Computed values

Formula, Space group, System, Theory, Remark, E_form [eV/atom], experiment
ordered Ta0.5Nb0.5C, P-6m2, -, WC, doubtful: it includes the strain energy of another functional's geometry, -0.46, -
WTiN2, P4/mmm, -, PET-OMAD-S (machine-learned potential), -, -0.96, -
Mo2TiSn2S10, P-3m1, -, rVV10, -, -0.70, -
Ga2In4P3Sb3, Cm, -, PBEsol, -, -0.12, -
Pb6SSe3Te2, Pm, -, PBE, doubtful: it includes the strain energy of another functional's geometry, -0.48, -
PdCd3, Pm-3m, -, LAK, -, -0.21, -
MoCsF3, Pm-3m, -, SCAN, doubtful: it includes the strain energy of another functional's geometry, -2.02, -
TiZrBa2O6, Pmm2, -, r²SCAN, doubtful: it includes the strain energy of another functional's geometry, -3.50, -
Cd5Se2Te3, Cm, -, WC, doubtful: it includes the strain energy of another functional's geometry, -0.40, -
PbSn2Si5, Pm, -, PBE, -, 0.19, -
SnGe2C3, Imm2, -, PBEsol, -, 0.53, -
MoWO5, Amm2, -, PBEsol, -, -2.09, -
TiZr2HfO8, C2/m, -, r²SCAN, doubtful: it includes the strain energy of another functional's geometry, -3.65, -
Ga4P2AsSb, Pmm2, -, PBE, -, -0.30, -
GeSi5, P3m1, -, LDA, -, 0.01, -
Ni3Co3Cd2C2, P-4m2, -, PET-OMat-S (machine-learned potential), -, 0.05, -
Ga5InN6, Cm, -, revPBE, doubtful: it includes the strain energy of another functional's geometry, -0.20, -
boron arsenide (BAs), P-6m2, -, MACE-MPA-0 (machine-learned potential), doubtful: it includes the strain energy of another functional's geometry, 0.41, -
MgCdSn2P4, I-4, -, PET-OMat-S (machine-learned potential), -, -0.22, -
CoIrSi4, R-3m, -, PBE, -, -0.38, -
V2PbSr3O9, P-62c, -, PBE+U, -, -2.69, -
VInN2Cl2, Cm, -, LDA, -, -1.03, -
Cu2Co, I4/mmm, -, r²SCAN, doubtful: it includes the strain energy of another functional's geometry, 0.12, -
titanium monoselenide (TiSe), P63/mmc, -, PET-OMAD-S (machine-learned potential), -, -1.20, "TiSe (phase not stated): formation enthalpy = -222 kJ/mol (298.15 K, provisional value, uncertainty 42 kJ/mol, phase homogeneity range uncertain, calorimetry)"
Sr2PNbO6, P4/mmm, -, PBE, -, -2.41, -
AlGa3In2N6, P3m1, -, r²SCAN, -, -0.53, -
HfZr2CN2, I4/mmm, -, AM05, doubtful: it includes the strain energy of another functional's geometry, -1.76, -
PbSiC2, P3m1, "P3m1 chemical order, 38% hetero-pairs", PBE, -, 0.84, -
PdCoRuSi6, I4mm, -, r²SCAN, doubtful: it includes the strain energy of another functional's geometry, -0.29, -
Hg6S5Se, P3m1, -, PBE+D3(BJ), doubtful: it includes the strain energy of another functional's geometry, -0.19, -
CuTi, Pmma, -, LAK, doubtful: it includes the strain energy of another functional's geometry, -0.05, CuTi (P4/nmm): formation enthalpy = -22.25 kJ/mol (calorimetry)
LiCs2SbI6, Fm-3m, -, r²SCAN, -, -1.30, -